When rock-salt zirconium nitride (-2.4% strain applied along the [001] axis) is calculated with PBEsol, the resistivity from phonons at 300 K (in the basal plane) is 11.78 μΩ cm, the resistivity from phonons at 300 K (along c) is 8.925 μΩ cm, the electron-phonon coupling constant λ is 0.684 and the electrons' mean free path at 300 K is 6.338 nm. In the lab, unstrained ZrN (Fm-3m) shows an electron–phonon coupling constant of 0.627 (by McMillan's formula from the critical temperature). In the lab, unstrained ZrN (NaCl type, Fm-3m) shows a resistivity of 14 μΩ cm and a resistivity of 13.6 μΩ cm (298 K).
We ran PET-OMat-S+D3(BJ) (machine-learned potential) on SbSeI in P63mc (remark: without LO-TO splitting) and found that its highest zone-center phonon is 201 cm-1. Experiment gives SbSeI (Pnma) a highest zone-centre phonon of 207 cm⁻¹ (film, Raman).
We ran r2SCAN on NiPd5 in Cmmm, orthorhombic (remark: doubtful: the run may have ended in a false, metastable or unconverged electronic or spin state) and found that its lowest optical phonon at the zone centre (negative if imaginary) is -178.4 cm⁻¹.
When BaScSi in P4/nmm, tetragonal is calculated with HSE06, the computed band gap is 0.00 eV.